Simulation summary

Sr5Pt2Zn5 in Cmcm by r2SCAN meta-GGA => formation energy per atom -0.50 eV atom⁻¹
Sc4SiTe3 in P2/c by r²SCAN+rVV10 => formation energy per atom -1.25 eV atom⁻¹
K2LiAlP2 in Ibam by r²SCAN+rVV10 => formation energy per atom -0.80 eV atom⁻¹
Ba2LuCuO4 in P4/mmm by r2SCAN meta-GGA => formation energy per atom -2.73 eV atom⁻¹
Ge4Se3S in P-1 by r²SCAN+D4 => formation energy per atom -0.23 eV atom⁻¹
Cs3IrF7 in P4/mbm by r2SCAN meta-GGA => formation energy per atom -2.52 eV atom⁻¹
Ba16Cu31InO32 in C2/m by HSE06 hybrid DFT => formation energy per atom -1.41 eV atom⁻¹
PmCd2Sn in P4/mmm by r²SCAN+rVV10 => formation energy per atom -0.52 eV atom⁻¹
Ca2CoMoO6 in P2_1/c by r²SCAN+U => formation energy per atom -2.50 eV atom⁻¹
(C4H4N2)(C2I2) in P-1 by r²SCAN+rVV10 => formation energy per atom 0.31 eV atom⁻¹
K2V3O8 fresnoite by r²SCAN+U => formation energy per atom -2.46 eV atom⁻¹
Ba3AlSb3 in Cmce by r2SCAN meta-GGA => formation energy per atom -1.14 eV atom⁻¹
Be35PdSe36 in Cm by r2SCAN meta-GGA => formation energy per atom -0.82 eV atom⁻¹
Ag2HgSiTe4 in I-42m by HSE06+D3 => formation energy per atom -0.11 eV atom⁻¹
hafnium pentatelluride in Cmcm by r²SCAN+D4 => formation energy per atom -0.51 eV atom⁻¹
tin(IV) selenide in I-42d by r²SCAN+rVV10 => formation energy per atom -0.38 eV atom⁻¹ [experimental value: SnSe2 (P-3m1): formation enthalpy = -0.43 eV/atom (298 K, thermochemical tables)]
RhSbAs in P2_1/c by r²SCAN+rVV10 => formation energy per atom -0.57 eV atom⁻¹
yttrium sesquiselenide in R-3m by r²SCAN+D4 => formation energy per atom -2.12 eV atom⁻¹
Nb4WSe10 in R3m by r²SCAN+rVV10 => formation energy per atom -0.92 eV atom⁻¹
HgBe2Se3 in Fdd2 by r²SCAN+rVV10 => formation energy per atom -0.66 eV atom⁻¹
Sc3In2Se6 in C2/m by r²SCAN+rVV10 => formation energy per atom -1.46 eV atom⁻¹
Ti6ZnSb in P-6m2, spin-unpolarized by r2SCAN meta-GGA => formation energy per atom -0.26 eV atom⁻¹
pyrochlore-type scandium disilicate by r2SCAN meta-GGA => formation energy per atom -3.37 eV atom⁻¹
Cu10Hg3Zn2Sn5S20 in C2 by HSE06 hybrid DFT => formation energy per atom -0.48 eV atom⁻¹
Ba3In2P4 in C2/c by r²SCAN+rVV10 => formation energy per atom -1.03 eV atom⁻¹
ordered MgTe0.75Se0.25 in Pmn2_1 by r²SCAN+rVV10 => formation energy per atom -1.13 eV atom⁻¹
Cu6ZnO8 in Fm-3m by r2SCAN meta-GGA => formation energy per atom -0.80 eV atom⁻¹
ZnTi4N3 in P6_3/mmc by DFT (PBEsol) => formation energy per atom -1.54 eV atom⁻¹
TaAlGe in Fdd2 by r2SCAN meta-GGA => formation energy per atom -0.30 eV atom⁻¹
HfNbN2 in P4/mmm by r²SCAN+rVV10 => formation energy per atom -1.58 eV atom⁻¹
LiAg5Cd4 in P-1 by r2SCAN meta-GGA => formation energy per atom -0.11 eV atom⁻¹
Ta3Al2C in P4_132 by r2SCAN meta-GGA => formation energy per atom -0.53 eV atom⁻¹